DFT results

When V_Lu (q = 0) in F9 Lu2 Y1 [P-3m1, #164] (36-atom cell) is calculated with PBEsol, the net spin magnetic moment per cell is 1.001 μB and the maximum atom-resolved spin moment is 0.400 μB.
We ran LDA on V_N (q = 0) (site 3 of 4) in Ge3 N8 Si3 [Imm2, #44] (28-atom cell) (remark: doubtful) and found that its net spin magnetic moment per cell is 0.004 μB and its maximum atom-resolved spin moment is 0.000 μB.
When a (110)-oriented B2 HfRu surface [Pm-3m, #221] (9.1 Å film) is calculated with PBE, the work function Φ is 4.36 eV.
We ran PW91 on D022 vanadium trialuminide [I4/mmm, #139] and found that its mean Fermi velocity ⟨v_F⟩ is 2.110 10⁵ m/s.
We ran PBE on C_As (site 1 of 4) in Al5 As4 Sb1 [Cm, #8] (1 in 12) and found that its length of lattice vector a is 7.008 Å, its lattice constant b is 4.051 Å, its c is 16.86 Å, its mean dopant–neighbour distance over the 4 closest atoms is 2.032 Å and its volume change per atom is -4.516 %.
We ran r2SCAN+D3(BJ) on Ga12 Sb1 Se3 Te8 [P31m, #157] (middle pair) and found that its net spin magnetic moment per cell is 0.000 μB and its maximum atom-resolved spin moment is 0.000 μB.
When V_Si (q = 0) (site 3 of 4) in Si4 Ta1 Ti1 [Amm2, #38] (30-atom cell) is calculated with LDA, the average DOS within approximately ±0.4 eV of the Fermi level is 0.331 states/eV per atom.
We ran PBEsol on Se substituting for Cl in Li3OCl [Pm-3m] (1 in 8) and found that its net spin magnetic moment per cell is 0.983 μB and its maximum atom-resolved spin moment is 0.243 μB.
We ran PBEsol on antifluorite Li2S [Fm-3m] and found that its computed band gap is 3.20 eV.
When Cd_Ga (next to 4 Ga and 8 Ta) in Ga3 Ta2 [P4/m, #83] (1 in 18) is calculated with PET-OMAD-S (machine-learned potential), the substitutional energy is 0.71 eV.
We ran PBEsol on Ge1 O8 Ti3 [P2, #3] and found that its density is 4.793 g/cm^3, its avg. NN distance r_NN is 1.881 Å, its length of lattice vector a is 4.503 Å, its lattice constant b is 5.446 Å, its c is 4.863 Å and its conventional-cell β is 90.38 °.
We ran HSE06 on a (11-20)-oriented Ge2 Se1 Sn1 Te2 surface [P3m1, #156] (8.3 Å film) and found that its electron affinity χ is 3.94 eV.
We ran HSE06+D3(BJ) on a (110)-oriented B1 strontium telluride surface (7.1 Å film) and found that its computed direct gap E_g,dir is 1.651 eV. As measured, bulk SrTe (Fm-3m) has a smallest direct gap of 3.6 eV (optical spectroscopy).
We ran optB88-vdW on C_N (q = 0) (next to 3 Nb and 3 Ta) in C1 N1 Nb1 Ta1 [P3m1, #156] (32-atom cell) and found that its average DOS within approximately ±0.4 eV of the Fermi level is 0.367 states/eV per atom.
When calcium molybdate [I41/amd, #141] is calculated with PBEsol+U (remark: doubtful), the direction-averaged hole mass m_h (harmonic mean) is 7.180 mₑ.
When a neutral Al interstitial in InGa2AlSb4 [R3m] (32-atom cell, from the pure elements) is calculated with PBE+D3 (remark: doubtful: it includes the strain energy of another functional's geometry), the ΔE_f is 1.48 eV.
We ran PBEsol on Cd_Hg in Hg1 La1 [P4/mmm, #123] (under +3% of biaxial strain in the (001) plane, 6.25% Cd) and found that its length of lattice vector a is 3.957 Å, its c is 3.669 Å, its mean dopant–neighbour distance over the 14 closest atoms is 3.559 Å and its volume change per atom is 0.327 %.
We ran LAK on Si substituting for Ga (next to 1 As and 3 Sb) in Ga3Al3As5Sb [P3m1] (8.33% Si) and found that its computed largest energy gap near the Fermi level is 0.950 eV and its computed energy gap between occupied and unoccupied states is 0.000 eV.
We ran PBEsol on Te_Bi (q = 0) in a sheet of Bi2 Mn1 Te4 (28-atom cell, from the pure elements) and found that its ΔE_f is 1.05 eV.
We ran WC on the (001) surface of MnS2 [Pa-3] (5.4 Å film) and found that its net magnetic moment μ is 1.00 μB per atom.
We ran HSE06 on the (11-20) surface of Cs2O [R-3m] (6.4 Å film) and found that its E_vac − E_VBM is 2.85 eV.
We ran PBEsol on the (110) surface of Heusler LiPd2Ge [Fm-3m] (6.4 Å film) and found that its surface energy is 1.03 J/m^2.
We ran SCAN on the (10-10) surface of Sc2InN3 [P-3m1] (5.6 Å film) (remark: doubtful: it includes the strain energy of another functional's geometry) and found that its surface energy is 3.02 J/m^2.
When Ge5 Si4 Sn1 [Cm, #8] is calculated with rev-vdW-DF2, the average DOS within approximately ±0.4 eV of the Fermi level is 0.071 states/eV per atom.